Computed values

| crystal | space group | system | measured | method | result |
|---|---|---|---|---|---|
| hexagonal Hf2Zr3Au3B | P63/mcm | - | - | DFT-PBE | heat of formation -0.55 eV/atom |
| monoclinic Pb2ZnF6 | P21/c | - | - | DFT-r2SCAN | heat of formation -2.58 eV/atom |
| monoclinic ZnFeOF3 | Cc | - | - | r2SCAN+U | mass density 4.75 g cm⁻³; energy above the convex hull of competing phases 19 meV/atom |
| AgVF7 | C2/c | - | - | DFT-r2SCAN | maximum on-site magnetic moment 0.50 μB; volume magnetization μ0M 0.00 T; energy by which FM order is favored over the best competing order -17 meV per magnetic atom |
| tetragonal ZnBeO2 | P41212 | - | - | DFT-PBE | total magnetic moment per atom 0.00 Bohr magnetons per atom |
| triclinic CuScS2 | P1 | - | CuScS2 (P3m1): volume = 18.40 Å³/atom (diffraction) | DFT-r2SCAN | average volume per atom 18.3 Å³ per atom |
| (PH3Cl2)(BrCl) | Cm | - | - | r2SCAN+D3 | average volume per atom 19.2 Å³ per atom |
| rhombohedral Ta2FePtSn2 | R3m | spin-unpolarized | - | DFT-r2SCAN | G 81 GPa; Young modulus 212 GPa |